Calculated properties

## 2H-WSSe in P63mc, -2% biaxial strain parallel to (0001)
r²SCAN results
average electron effective mass: 0.42 m0

## Zn3SiO5 in R3m
rigid-ion Morse (force field) results
remark: without LO-TO splitting
maximum zone-center phonon frequency (no LO-TO splitting): 1067 cm-1

## RbAlO2 in Pna21, -1% biaxial strain parallel to (001)
GGA-PBE results
cell volume per atom: 16.0 Å³/atom
measured: unstrained RbAlO2 (Fd-3m): volume 15.47 Å³/atom (diffraction)

## Tl in P63/mmc, at 4.5 GPa
DFT-LDA results
calculated band gap Eg: 0.00 eV
measured: Tl (P63/mmc) at ambient pressure: band gap 0 eV (a metal, no gap)

## CsSnI3 in Pm-3m, cell parameters taken from CsSnBr3
vdW-DF-cx results
incompressibility: 40 GPa

## TiNbCo4Al2 in Pmm2
DFT-LDA results
calculated band gap Eg: 0.00 eV

## Pb6O in P-31c
MACE-MPA-0 (machine-learned potential) results
cell volume per atom: 27.8 Å³/atom

## Zr3CoNi4Si4 in Pm
PET-OMat-S (machine-learned potential) results
VRH shear modulus G: 67.84 GPa
Hill-averaged Young's modulus: 178.4 GPa
VRH Poisson's ratio: 0.315
aggregate compressional wave velocity VP: 6.136 km s⁻¹
polycrystalline shear wave velocity: 3.187 km s⁻¹
elastic-constant Debye temperature TD: 439.8 K

## RuSbAs in Pmn21, +2% biaxial strain in the (010) plane
PET-OMat-S (machine-learned potential) results
cell volume per atom: 20.0 Å³/atom

## wurtzite InN in P63mc
r²SCAN results
cell volume per atom: 15.6 Å³/atom
measured: volume 15.39 Å³/atom (diffraction)

## Mn2Ta2O7 in Fd-3m, spins alternating (001) planes
PBEsol+U results
highest spin moment of any atom: 4.671 Bohr magnetons
ΔE vs. FM start: -2.48 meV per Mn atom

## InGa2B2As5 in I-4m2
PET-MAD-S 1.6 (machine-learned potential) results
remark: without LO-TO splitting
maximum zone-center phonon frequency (no LO-TO splitting): 589 cm-1